Calculated properties

Er2Sn2O7 in Fd-3m | hybrid DFT (HSE06) (remark: 4f levels left out) | theoretical minimum direct energy gap: 4.57 eV
K2SiN2 in No. 72 | hybrid DFT (HSE06) | theoretical minimum direct energy gap: 3.53 eV
triclinic V2Sr2O7 | hybrid DFT (HSE06) | theoretical minimum direct energy gap: 5.10 eV [measured: band gap 2.97 eV (powder, UV-visible absorption edge)]
NaLaC2O6 in No. 26 | hybrid DFT (HSE06) | theoretical minimum direct energy gap: 6.72 eV | theoretical electronic band gap Eg with SOC included: 6.64 eV
LaKSiO4 in No. 62 | hybrid DFT (HSE06) | theoretical minimum direct energy gap: 5.44 eV
CrSbO4 in No. 65 | r2SCAN+U | theoretical minimum direct energy gap: 1.71 eV
NaCsS3 in No. 36 | hybrid DFT (HSE06) | theoretical minimum direct energy gap: 2.58 eV | theoretical electronic band gap Eg with SOC included: 2.52 eV
CsGeTaS5 in P-1 | hybrid DFT (HSE06) | theoretical minimum direct energy gap: 1.85 eV | theoretical electronic band gap Eg with SOC included: 1.84 eV [measured: CsGeTaS5 (triclinic): band gap 1.99 eV]
BaTm2O4 in Cmcm | hybrid DFT (HSE06) (remark: 4f levels left out) | theoretical minimum direct energy gap: 4.46 eV | theoretical electronic band gap Eg with SOC included: 4.40 eV
Ga2BeO4 in No. 11 | hybrid DFT (HSE06) | theoretical minimum direct energy gap: 4.84 eV
B6P in No. 166 | hybrid DFT (HSE06) | theoretical minimum direct energy gap: 3.47 eV
Sr3GeS4 in No. 160 | hybrid DFT (HSE06) | theoretical minimum direct energy gap: 1.91 eV | theoretical electronic band gap Eg with SOC included: 1.91 eV
CdAg4Ge2S7 in No. 9 | hybrid DFT (HSE06) | theoretical minimum direct energy gap: 1.96 eV
SnGa2MgN4 in No. 121 | hybrid DFT (HSE06) | theoretical minimum direct energy gap: 2.40 eV | theoretical electronic band gap Eg with SOC included: 2.40 eV
zircon-type LuPO4 in I41/amd | hybrid DFT (HSE06) | theoretical minimum direct energy gap: 8.03 eV | theoretical electronic band gap Eg with SOC included: 8.03 eV [measured: optical gap 8.6 eV (host exciton creation energy)]
LaCuSe2 in P21/c | hybrid DFT (HSE06) | theoretical minimum direct energy gap: 1.70 eV | theoretical electronic band gap Eg with SOC included: 1.63 eV
CrPtSbO6 in No. 102 | hybrid DFT (HSE06) | theoretical minimum direct energy gap: 3.00 eV | crystal density: 8.01 g/cm^3 | energy relative to the most stable decomposition products: -17 meV/atom
Cu2GeS3 in No. 44 | hybrid DFT (HSE06) | theoretical minimum direct energy gap: 0.65 eV | theoretical electronic band gap Eg with SOC included: 0.65 eV [measured: Cu2GeS3 (Cc): band gap 1.59 eV (exciton photoluminescence)]
Nd3BiO6 in R-3 | hybrid DFT (HSE06) (remark: 4f levels left out) | theoretical minimum direct energy gap: 3.86 eV | theoretical electronic band gap Eg with SOC included: 3.50 eV
Sr4LaO(BO3)3 in Cm | hybrid DFT (HSE06) | theoretical minimum direct energy gap: 5.72 eV
wurtz-kesterite ZnAg2SiS4 | hybrid DFT (HSE06) | theoretical minimum direct energy gap: 3.04 eV | theoretical electronic band gap Eg with SOC included: 2.92 eV | crystal density: 4.29 g/cm^3 | energy relative to the most stable decomposition products: -20 meV/atom [measured: band gap 3.28 eV (monoclinic, direct), optical gap 3.28 eV, density 4.366 g/cm³ (monoclinic, calculated from X-ray cell)]
ordered Mg0.25Cd0.25Zn0.5O in No. 121 | hybrid DFT (HSE06) | theoretical minimum direct energy gap: 2.48 eV | theoretical electronic band gap Eg with SOC included: 2.48 eV
GaZnAgSe3 in No. 122 | hybrid DFT (HSE06) | theoretical minimum direct energy gap: 1.49 eV | theoretical electronic band gap Eg with SOC included: 1.42 eV | crystal density: 5.44 g/cm^3 | energy relative to the most stable decomposition products: 15 meV/atom
PdNa2F5 in No. 14 | hybrid DFT (HSE06) | theoretical minimum direct energy gap: 3.19 eV | theoretical electronic band gap Eg with SOC included: 3.01 eV